Calculated properties

Sm2Ti2O5S2 [I4/mmm] by r²SCAN+rVV10 → ΔHf -3.24 eV/atom
Ti3C2Bi [P63/mmc] by r²SCAN → V/N 13.9 Å^3/atom
monoclinic Ag4CdSi2S7 [Cc] by r²SCAN → mass per unit volume 4.49 g/cm^3, energy relative to competing phases 5 meV atom⁻¹, cohesive energy (E_coh) 3.57 eV/atom
Ag2Pt3IrSe8 [R-3m] by r²SCAN+rVV10 → ΔHf -0.34 eV/atom
K2Bi8Se13 [C2/m] by r²SCAN → mass per unit volume 6.52 g/cm^3, energy relative to competing phases -2 meV atom⁻¹, cohesive energy (E_coh) 2.90 eV/atom
orthorhombic TaMo2B2 [Cmmm] by r²SCAN → Wulff-shape surface energy Σγ_hkl A_hkl/ΣA_hkl 3.17 J/m2, percentage area of the main crystallographic form in the equilibrium habit 37 %, Wulff shape flatness 1.02, degree of elongation of the equilibrium particle shape 1.04, equilibrium morphology sphericity 0.95, formation energy at a particle size of 5 nm -0.281 eV/atom
tetragonal MgIn2SnN4 [I-4] by r²SCAN → V/N 14.7 Å^3/atom
AgInTeSe [Cc], (11-1) surface by r²SCAN+rVV10 → surface energy γ 0.42 J/m2
rhombohedral LiUO3 [R3c] by r²SCAN+U → max. atomic moment 0.93 μ_B, volume magnetization μ0M 0.00 T, energy gain of the FM state over the most stable alternative spin configuration -7 meV per magnetic atom
cubic YSc3O6 [Ia-3] by PBEsol ΔSCF, scaled to measurement → estimated position of the lowest-energy 4f–5d absorption of trivalent cerium 2.46 eV
monoclinic Ba3Al2P4 [C2/c] by the study of doping limits (r²SCAN+rVV10, against HSE06's band edges) → p-type doping limit relative to the valence band maximum -0.01 eV, n-type Fermi-level limit below EC -0.34 eV
monoclinic La2(CN2)3 [C2/c], (10-1) slab by r²SCAN → surface energy γ 0.65 J/m2
orthorhombic LaMg4Al2 [Cmmm], (151) slab by r²SCAN → work function φ 3.78 eV
orthorhombic MgHg2Se2S [Cmc2_1], sodium interstitial by r²SCAN+rVV10 → partial atomic volume of a single added Na atom 18.4 Å^3, change in total magnetization of the cell upon insertion of one Na atom 0.00 μ_B
tetragonal Zr4TiSiSb2 [I4/mcm], (110) slab by r²SCAN → surface energy γ 1.44 J/m2
tetragonal ZrAuGa2 [P4/mmm], (110) slab by PBEsol → work function φ 4.03 eV